Simulation summary

SnTiCl6 (space group Fm-3m, no. 225)
functional: SevenNet-0 (machine-learned potential)
remark: without LO-TO splitting
highest zone-center phonon frequency: 305 cm-1

Fe4CoGe2 (space group R-3m, no. 166)
functional: r2SCAN
density of states within about 0.2 eV of the Fermi level: 0.564 states/eV per atom
spin polarisation near the Fermi level: -19.68 %
largest spin moment on one atom: 2.587 μB

TiHf2TaSi4 (space group Pmmm, no. 47)
functional: r2SCAN
formation energy: -0.39 eV/atom

Mg2Ge5ZnO8 (space group P4mm, no. 99)
functional: r²SCAN0
calculated band gap: 2.23 eV

inverse spinel magnesium ferrite (space group Imma, no. 74)
functional: PBEsol
bulk modulus: 164 GPa
experiment: MgFe2O4 (inverse spinel, Fd-3m): bulk modulus = 182 GPa (powder)

InSe (space group C2/m), -1% biaxial strain in the (100) plane
functional: rVV10
remark: doubtful: it relaxed to a cell whose proportions differ from the given one's by over 8%
mean electron effective mass: 0.21 m_e
experiment: unstrained InSe (phase not stated): electron mass = 0.143 m_e

TiTa2C (space group Cmmm, no. 65)
functional: MACE-MPA-0 (machine-learned potential)
formation energy: -0.37 eV/atom

C14H18Br2At2N2 (space group P-1, no. 2)
functional: PBEsol
remark: doubtful
mean electron effective mass: 3.63 m_e

C12H12N2Te2 (space group P-1, no. 2), -1.5% uniaxial strain along [001]
functional: HSE06+D3(BJ)
calculated smallest direct gap: 2.150 eV
hole mass (harmonic mean over directions): 1.268 m_e

Fr5BrClI3 (space group P-1, no. 2), P1 order with 42% unlike pairs
functional: PET-MAD-S 1.6 (machine-learned potential)
shear modulus (Hill average): 4.21 GPa
Young's modulus (Hill average): 10.91 GPa
highest zone-centre vibration of the computed cell: 81.99 cm⁻¹
energy relative to the Cm order with 37% unlike pairs: 1.136 meV/atom
Poisson's ratio (Hill average): 0.295
longitudinal speed of sound in a polycrystal: 1.732 km/s

aluminium phosphide (AlP) (space group F-43m, no. 216), on the lattice of AlAs
functional: PBEsol
hole mass (harmonic mean over directions): 0.307 m_e

Ti2WAl2 (space group C2/m, no. 12)
functional: HSEsol
density of states within about 0.2 eV of the Fermi level: 0.471 states/eV per atom